We ran HSE06 on dolomite (calcium magnesium dicarbonate) (temperature: 300) and found that its c-axis lattice thermal conductivity at 300 K from the Boltzmann transport equation with HSE06 is 6.15 W/mK. As measured, it has a thermal conductivity of 4.3 W/(m K) (dolomite, single crystal, along c, 298 K).
When Ag8Sn3 (C2/m) is calculated with phonons alone in r2SCAN, at 300 K, the electron λ_mfp(300 K) is 9.5 nm.
When MoWO4 (Cmmm) is calculated with r2SCAN+U, with HSE06's ε∞, the frequency of the highest optical mode at the Γ point (LO–TO splitting included) is 772 1/cm and the highest principal index of refraction is 3.05.
When TaSbO4 (P-1) (temperature: 300) is calculated with HSE06, the HSE06 BTE lattice thermal conductivity κ_L in the best-conducting direction at 300 K is 1.59 W/mK, the orientation-averaged phonon thermal conductivity at 300 K excluding phonon-isotope scattering (BTE with the HSE06 hybrid functional) is 1.44 W/mK, the HSE06-BTE ratio of four-phonon to total scattering for heat-conducting modes at T = 300 K is 28.9 %, the phonon mean free path at which the normalized cumulative κ_L reaches 0.5 (BTE with HSE06, T = 300 K) is 6.0 nm, the a-axis lattice thermal conductivity at 300 K (BTE, HSE06) is 1.37 W/mK and the κ_lat along the b axis at 300 K from the phonon Boltzmann equation in HSE06 is 1.53 W/mK.
When the (010) surface of Ti3GeO8 (Cmmm) is calculated with r²SCAN, the E_surf is 0.69 J/m2.
We ran r²SCAN on Ca3Al2O6 (I4/mmm) and found that its cell volume per atom is 11.5 Å3/atom. In experiments on Ca3Al2O6 (Pm-3m), the volume is 13.43 Å³/atom (diffraction).
We ran r2SCANh on Ta3LiO8 (C2/c) (remark: without LO-TO splitting) and found that its top zone-centre optical mode is 927 1/cm.
When Kurrol's salt (sodium metaphosphate) (P2_1/c) is calculated with r²SCAN, the ρ is 2.62 g/cm3, the decomposition energy ΔE_d (compound minus competing phases) is 10 meV per atom and the cohesive energy E_c is 4.99 eV atom⁻¹. Experiment gives it a density of 2.5 g/cm³ (Kurrol's salt, monoclinic, single crystal, pycnometry or flotation).
When LaMnPN (P4/nmm) is calculated with r²SCAN, the plasma frequency anisotropy ω_p,mid/ω_p,max along the principal axes is 1, the flat-surface absorptance averaged over the solar spectrum is 61 %, the luminous transmittance in daylight (10 nm film) is 38 %, the plasmonic quality factor −ε_1/ε_2 at 633 nm is 0.00, the R at 633 nm is 38 % and the variation of reflectance R with polarisation at 633 nm is 4 points.
When MgCu2SiSe3S (Cm) is calculated with r²SCAN, the ρ is 4.43 g/cm3, the decomposition energy ΔE_d (compound minus competing phases) is 20 meV per atom and the cohesive energy E_c is 3.78 eV atom⁻¹.
We ran r²SCAN on FeHf2Si2 (C2/m) and found that its B_0 is 154 GPa.
When an Al4In4Mn4Y(111) slab (I4/mmm) is calculated with r²SCAN, the E_surf is 1.13 J/m2.